Crystal; Space group; Case; measured; Functional; Result
FeCo3; Pm-3m; -; -; DFT (PBEsol); net magnetic moment 1.78 μB/atom
SmSbTe; P4/nmm; -; -; MACE-MPA-0 (machine-learned potential); volume 29.5 Å³/atom
14H-SiC; -; -0.8% uniaxial strain along [1-100]; unstrained SiC (P3m1): volume 10.35 Å³/atom (diffraction); DFT (PBEsol); volume 10.3 Å³/atom
ThCu2; P6/mmm, no. 191; -; volume 19.02 Å³/atom (diffraction); PET-OMat-S (machine-learned potential); volume 19.4 Å³/atom